SiGe [P3̄m1, trigonal], uniaxial strain ε = -4.5% along [0001]
functional: DFT (LDA)
remark: without LO-TO splitting
maximum zone-center phonon frequency (no LO-TO splitting): 516 cm^-1
observed: Si0.5Ge0.5 (diamond-type random alloy, Fd-3m): highest zone-centre phonon 490 cm⁻¹ (film, 300 K, Raman scattering)

Zr₂CN [P4/mmm, tetragonal], uniaxial strain ε = +1.5% along [001]
functional: DFT (LDA)
remark: without LO-TO splitting
maximum zone-center phonon frequency (no LO-TO splitting): 535 cm^-1

ZrTiNb4N6 [C2]
functional: PET-OMAD-S (machine-learned potential)
remark: without LO-TO splitting
maximum zone-center phonon frequency (no LO-TO splitting): 605 cm^-1

L10 NiFe, (001) in-plane biaxial strain of -1.5%
functional: PET-OMat-S (machine-learned potential)
remark: without LO-TO splitting
maximum zone-center phonon frequency (no LO-TO splitting): 289 cm^-1

aluminium antimonide [F4̄3m, cubic], under biaxial strain of +4.5% in the (111) plane, other dimensions fixed
functional: DFT-PBEsol
remark: without LO-TO splitting
maximum zone-center phonon frequency (no LO-TO splitting): 291 cm^-1
observed: unstrained AlSb (F-43m): highest zone-centre phonon 319 cm⁻¹ (infrared reststrahlen reflectivity)

SnSi₅ [P3m1, trigonal], under biaxial strain of +1% in the (0001) plane, other dimensions fixed
functional: PET-MAD-S 1.6 (machine-learned potential)
remark: without LO-TO splitting
maximum zone-center phonon frequency (no LO-TO splitting): 488 cm^-1

CrMnPSb [P3m1, trigonal]
functional: PET-OMat-S (machine-learned potential)
remark: without LO-TO splitting
maximum zone-center phonon frequency (no LO-TO splitting): 315 cm^-1

sodium metabismuthate [C2/m, monoclinic]
functional: DFT-PBEsol
remark: without LO-TO splitting
maximum zone-center phonon frequency (no LO-TO splitting): 552 cm^-1

SrHgPBr [Pmm2, orthorhombic]
functional: r2SCAN+D3(BJ)-ATM
remark: without LO-TO splitting
maximum zone-center phonon frequency (no LO-TO splitting): 349 cm^-1

Pb2CGe [R3m]
functional: PET-OMAD-S (machine-learned potential)
remark: without LO-TO splitting
maximum zone-center phonon frequency (no LO-TO splitting): 442 cm^-1

Mg₂CdPCl₃ [P4/mmm, tetragonal]
functional: PET-OMAD-S (machine-learned potential)
remark: without LO-TO splitting
maximum zone-center phonon frequency (no LO-TO splitting): 335 cm^-1

Ga₄Al₃N₇ [R3m, rhombohedral]
functional: PET-MAD-S 1.6 (machine-learned potential)
remark: without LO-TO splitting
maximum zone-center phonon frequency (no LO-TO splitting): 814 cm^-1